Computed values

Task: estimate the DFT-LDA result for chalcopyrite AlAgSe2(110) surface (8.4 Å slab).
Answer: ionization potential 5.8 eV

Task: estimate the PBE+D3 result for pyrite-type SnO2(001) surface (10.2 Å slab).
Answer: ionization potential 7.5 eV
Measurements on SnO2 (rutile, P42/mnm) find an ionisation energy of 8.5 eV.